Computed values

wurtzite BAs (space group P63mc); r2SCAN; modulus of elasticity in shear: 139 GPa; Young's modulus E: 314 GPa [expt.: BAs (cubic, F-43m): shear modulus 128 GPa, Young's modulus 388 GPa (single crystal)]
KrCl₂ (space group Ibam, No. 72); r²SCAN+D3; volume per atom: 36.7 Å³ per atom
ScAlCO (space group R-3m, No. 166); r2SCAN; ε∞: 7.83; min. optical phonon freq.: 136 1/cm; highest Γ-point phonon frequency including LO–TO splitting: 784 1/cm; maximum principal refractive index n_max: 2.89; largest principal component of the Born dynamical charge on scandium: 5.31 e
Hf₃Pd₂ (space group I4/mmm, No. 139); r2SCAN; formation enthalpy: -0.53 eV/atom
BiInBr₆ (space group R-3, No. 148); r²SCAN+rVV10; magnetization M: 0.00 μ_B/atom
Na₂CaAu₃ (space group P-3m1, No. 164); r2SCAN; theoretical density: 8.51 g cm⁻³; E_coh: 2.93 eV/atom; N(EF): 0.225 per eV per atom
Bi₂O₃ (space group C2/c, No. 15); r²SCAN+rVV10; theoretical density: 9.45 g cm⁻³; E_coh: 4.03 eV/atom [expt.: Bi2O3 (P21/c): cohesive energy 1735.6 kJ/mol (298 K, standard enthalpy of atomisation); Bi2O3 (α (bismite), P21/c): density 9.371 g/cm³ (298 K, X-ray density)]
TbZnSbTe (space group P3m1, No. 156); r2SCAN (remark: 4f moments left out); magnetization M: 0.00 μ_B/atom
CdGeP₂S₆ (space group P3, No. 143); r²SCAN+D4; theoretical density: 3.30 g cm⁻³
LiPtSb (space group F-43m, No. 216); PBEsol; formation enthalpy: -0.58 eV/atom
Na₂PdP₂O₇ (space group P-1, No. 2); r²SCAN+rVV10; volume per atom: 14.0 Å³ per atom [expt.: Na2PdP2O7 (C2/c): volume 12.96 Å³/atom (diffraction)]
AgPbTeI (space group P3m1); HSE06; theoretical VBM–CBM gap: 1.61 eV
K₃SbSe₄ (space group I-43m, No. 217), element: K; a learned potential, harmonic, on a structure that the potential relaxed and DFT didn't; wavenumber of the lowest-lying q = 0 optical phonon computed with an ML potential (negative for an unstable mode): 60 1/cm; highest Γ-point phonon frequency without LO-TO splitting (machine-learning potential): 252 1/cm; lowest cell-doubling zone-boundary phonon frequency (MLIP, imaginary modes shown as negative): -27 1/cm; largest imaginary phonon frequency from a machine-learning potential (given as negative, 0 if none): -27 1/cm; MLIP maximum phonon frequency: 264 1/cm
LiSc(CN₂)₂ (space group C2/m, No. 12); r2SCAN; formation enthalpy: -0.85 eV/atom
YAlH6 (space group R-3m), temperature: 600, doping: 21; r²SCAN's bands with HSE06's correction to the gap (with spin-orbit coupling); theoretical band gap (+) or band overlap (−) with spin–orbit coupling: 3.09 eV
RbClO3 (space group R3m); HSE06; formation enthalpy: -0.69 eV/atom [expt.: formation enthalpy -392.4 kJ/mol (298 K)]